First-principles data

When Sn₃Ge₅Si₂O₂₀ [Cmm2, #35] is calculated with HSEsol, the atomic volume is 10 Å3/atom.

We ran r²SCAN+rVV10 on Ba5SrTe2O12 [I41/a] and found that its atomic volume is 16 Å3/atom.

We ran DFT-r2SCAN on ZnSb₂ [P4₁2₁2, #92] and found that its atomic volume is 31 Å3/atom.

We ran DFT-r2SCAN on Pt₃CaO₆ [Cmmm, #65] and found that its atomic volume is 12 Å3/atom.

When V2Ir2Ge7Si2 [Imm2] is calculated with DFT-HSE06, the atomic volume is 19 Å3/atom.

When TlPb [P63/mmc] is calculated with DFT-r2SCAN, the atomic volume is 31 Å3/atom.

We ran r²SCAN+rVV10 on SiO₄S [P2₁/c, #14] and found that its atomic volume is 14 Å3/atom.

We ran r²SCAN+rVV10 on Ta3S2 [Aem2] and found that its atomic volume is 18 Å3/atom. Experimentally, it has a volume of 18.05 Å³/atom (diffraction).